Simulation summary

Compound	Symmetry	Case	Functional	Remark	Highest Γ-point phonon frequency [1/cm]	expt.
Y10PN	P2/m	+3% biaxial strain in the (001) plane, other dimensions held	PET-OMat-S (machine-learned potential)	without LO-TO splitting	349	-
tetragonal W8Hg	I4/mmm	+3.6% uniaxial strain along [001]	DFT (PBEsol)	without LO-TO splitting	210	-
rhombohedral CsYSTe	R3m	-	DFT (r2SCAN)	without LO-TO splitting	234	-
rhombohedral AgLaO2	R-3m	-	WC	without LO-TO splitting	575	-
TaRhPdAg	Pmmm	-	optPBE-vdW	without LO-TO splitting	215	-
cubic germanium(IV) fluoride (GeF4)	I-43m	at 1 GPa	MACE-MPA-0+D3(BJ) (machine-learned potential)	without LO-TO splitting	686	-
Rb2In2PbSn	P4mm	+3.6% shear strain between [001] and [110]	DFT (PBEsol)	without LO-TO splitting	135	-
cubic TiMnCoGe	F-43m	-	PET-OMat-S (machine-learned potential)	without LO-TO splitting	278	-
Y2Pt3AuAl2	P3m1	-	PET-OMat-S (machine-learned potential)	without LO-TO splitting	283	-
orthorhombic TaW2Ti	Imm2	-	EAM (force field)	without LO-TO splitting	280	-
SbTeS	C2/m	on the lattice of BiTeS	DFT (PBEsol)	without LO-TO splitting	257	-
InYTe2	R3m	-	DFT (PBEsol)	without LO-TO splitting	179	-
MoIr3	P63/mmc	-	hybrid DFT (HSE06)	without LO-TO splitting	216	-
tetragonal AgIn2AsS2	I-4m2	at 4 GPa	DFT (r2SCAN)	without LO-TO splitting	317	-
wurtzite magnesium telluride	-	-	DFT (r2SCAN)	without LO-TO splitting	266	-
monoclinic SbSeCl	C2/m	+2% biaxial strain in the (100) plane	PET-MAD-S 1.6+D3(BJ) (machine-learned potential)	without LO-TO splitting	224	-
hexagonal ScPt2Ga	P63/mmc	-	DFT (r2SCAN)	without LO-TO splitting	216	-
orthorhombic TiTaWMo	Pmmm	-	PET-MAD-S 1.6 (machine-learned potential)	without LO-TO splitting	259	-
orthorhombic SrGe4Se2S3	Immm	-	PET-OMAD-S (machine-learned potential)	without LO-TO splitting	311	-
Pd2CuSn4	R-3m	+0.8% biaxial strain in the (10-10) plane	DFT (PBEsol)	without LO-TO splitting	215	-
monoclinic VMoSi3Ge	Cm	-	DFT (r2SCAN)	without LO-TO splitting	404	-
ZrPtS3Se	Cm	-	r²SCAN+rVV10	without LO-TO splitting	379	-
monoclinic Sr2AuBiO6	C2/m	+1.6% biaxial strain in the (010) plane	DFT (r2SCAN)	without LO-TO splitting	670	-
triclinic ZnPbSn2P3Sb	P1	+1% biaxial strain in the (100) plane	GAM	without LO-TO splitting	309	-
monoclinic LuScIn4S8	C2/m	-3% biaxial strain in the (010) plane	DFT (PBEsol)	without LO-TO splitting	307	-
tetragonal LiSr2AgO4	P4/mmm	+3% uniaxial strain along [001]	AM05	without LO-TO splitting	575	-
Ag2CdGeS4	I-4	+2.25% biaxial strain in the (001) plane, other dimensions held	MACE-MPA-0 (machine-learned potential)	without LO-TO splitting	317	-
hexagonal LaPdTe	P-6m2	-	PET-OMat-S (machine-learned potential)	without LO-TO splitting	181	-
trigonal TlScCdF6	P312	on the lattice of CsScCdF6	PET-MAD-S 1.6 (machine-learned potential)	without LO-TO splitting	471	-
monoclinic CsRbK2I4	P2/m	at 4 GPa	r²SCAN+D3(BJ)-ATM	without LO-TO splitting	169	-
Ba2AuP	Fm-3m	-	PET-MAD-S 1.6 (machine-learned potential)	without LO-TO splitting	142	-
3R-molybdenum diselenide	R3m	+1.5% uniaxial strain along [1-100], other dimensions held	rVV10	without LO-TO splitting	325	MoSe2 (monolayer, P63/mmc): highest zone-centre phonon 355.1 cm⁻¹ (monolayer, 4 K, near-resonant Raman)